First-principles data

formula	symmetry	theory	result	lab value
ZrSiO4	Pmma	DFT-PBE	volume 23.4 Å³ per atom	ZrSiO4 (I41/amd): volume = 10.99 Å³/atom (diffraction)
SrPbTi2O6	P4/mmm	DFT-PBEsol	bulk modulus 188 GPa	-
half-Heusler ScAuSn	F-43m	DFT-HSE06	computed smallest direct gap 1.730 eV	-
InAl2Sb3	I-4m2, tetragonal	DFT-r2SCAN	lowest optical phonon at the zone centre (negative if imaginary) 51.28 cm⁻¹	-